Calculated properties

CsAuAgCl3 in Ama2 was studied in DFT-PBE (remark: doubtful), where its hole mass (harmonic mean over directions) equals 3.336 m_e.

Within rev-vdW-DF2, Sn4S3Se in Imm2 (-3% uniaxial strain along [100]) is found to have a lattice constant a of 4.009 Å, a lattice constant b of 8.422 Å, a lattice constant c of 11.61 Å, a density of 5.510 g/cm³, a mean distance to the nearest neighbour of 2.644 Å and a shortest distance from S to its first shell of neighbours of 2.611 Å.

Ta3VW2N6 in Pmm2, orthorhombic (+3% isotropic strain within the (001) plane) was studied in LAK, where its density of states within about 0.4 eV of the Fermi level equals 0.351 states/eV per atom.

Within MACE-MPA-0 (machine-learned potential), Zr10AlPb6Sn in P-31m, trigonal is found to have a bulk modulus of 108 GPa.

PdNi in P-6m2, hexagonal was studied in DFT-PBEsol, where its volume equals 13 Å³/atom.

Within CHGNet 0.3.0 (machine-learned potential), Hf2N in P42/mnm (+2% uniaxial strain along [001]) is found to have a volume of 16 Å³/atom.

MgZn5O6 in P3m1, trigonal (-1% isotropic strain within the (0001) plane) was studied in CHGNet 0.3.0+D3(BJ) (machine-learned potential), where its volume equals 12 Å³/atom.

As measured, ZnS (F-43m) has a band gap of 3.68 eV (zinc blende, direct, bulk). Within DFT (LDA), zinc-blende ZnS in F-43m is found to have a calculated band gap of 1.9 eV.

Within PBE+D3(BJ), ScNbSe4 in P-6m2 (+2.4% biaxial strain in the (0001) plane, other dimensions held) (remark: doubtful) is found to have an energy relative to the unstrained cell of 10.36 meV/atom.

A free-standing 2D crystal of LaOBiS2 (+1.6% in-plane biaxial strain) was studied in DFT-PBE, where its electron affinity equals 4.4 eV.

Within DFT-PBE, a free-standing 2D crystal of GeSSe (+1.5% in-plane biaxial strain) is found to have an energy relative to the unstrained cell of 4.218 meV/atom and a mean in-plane stress, positive in tension of 1.417 N/m.

Experiment gives Al3GaO6 (alloy, R-3c) a band gap of 7.88 eV (film, XPS energy-loss onset). Within HSE06@PBE, Al3GaO6 in R3 is found to have a calculated smallest direct gap of 6.761 eV.

Ca2TiSnO6 in P4/mmm, tetragonal (at 3 GPa) was studied in DFT-PBEsol, where its volume equals 12 Å³/atom.

Within MACE-MPA-0 (machine-learned potential), Mn3Co6Ga2Si in I4/mmm, tetragonal is found to have an elastic constant C44 of 148.6 GPa, a Poisson's ratio (Hill average) of 0.274, a longitudinal speed of sound in a polycrystal of 6.119 km/s, a transverse speed of sound in a polycrystal of 3.414 km/s and an elastic Debye temperature of 500.5 K.

Hf3ZrO8 in P-42m, tetragonal (uniaxial ε_[001] = +1%, ε⊥ = 0) was studied in DFT-PBE, where its mean electron mass equals 0.94 m_e.

MgNiO2 in R-3m, rhombohedral was studied in DFT-PBEsol, where its volume equals 9 Å³/atom.